Computed values

With DFT (r2SCAN), we obtain for Dy2B4C (Immm) a volume of 11.6 Å³/atom.

Calculations on VFe<sub>3</sub>Si<sub>4</sub> (R3) with DFT (r2SCAN) yield a volume of 11.6 Å³/atom.

Calculations on Mo<sub>2</sub>Ni (I4/mmm) with DFT (r2SCAN) yield a volume of 13.9 Å³/atom.

With r²SCAN+rVV10, we obtain for Rb<sub>8</sub>Au<sub>3</sub>Br<sub>4</sub>Cl (R-3m) a volume of 39.5 Å³/atom.

Calculations on MgZr<sub>4</sub>InC<sub>2</sub> (P-6m2) with DFT (r2SCAN) yield a volume of 18.8 Å³/atom.

With r²SCAN+rVV10, we obtain for C₆H₄AgN₅ (P1̄, triclinic) a volume of 10.3 Å³/atom. Experiment gives it a volume of 11.02 Å³/atom (298 K, diffraction).

Calculations on FrMn(SeO4)2 (C2/m) with r²SCAN+U yield a volume of 17.6 Å³/atom.

With DFT (r2SCAN), we obtain for LaCmS<sub>3</sub> (Pnma) a volume of 24.1 Å³/atom.

Calculations on K<sub>2</sub>Ca<sub>2</sub>OsO<sub>6</sub> (C2/m) with DFT (r2SCAN) yield a volume of 15.9 Å³/atom.

With DFT (r2SCAN), we obtain for Ag<sub>2</sub>BiAlS<sub>4</sub> (Pmn2<sub>1</sub>) a volume of 23.9 Å³/atom.

Calculations on YbSn (P4/mmm) with DFT (r2SCAN) yield a volume of 26.4 Å³/atom. Experiment gives it a volume of 27.06 Å³/atom (diffraction).

With DFT (r2SCAN), we obtain for Sc2Mo4Cu3C3 (C2/c) a volume of 13.4 Å³/atom.

With DFT (r2SCAN), we obtain for NaTbF<sub>4</sub> (I4<sub>1</sub>/amd) a volume of 13.1 Å³/atom.

Calculations on NaLa<sub>2</sub>PaSe<sub>6</sub> (R3) with r²SCAN+rVV10 yield a volume of 30.8 Å³/atom.

With r²SCAN+rVV10, we obtain for (SOF<sub>3</sub>)(AsF<sub>6</sub>) (Pnma) a volume of 13.2 Å³/atom. When it is measured, the volume is 14.15 Å³/atom (diffraction).

With DFT (r2SCAN), we obtain for Y4PSe3 (Cmmm) a volume of 23.8 Å³/atom.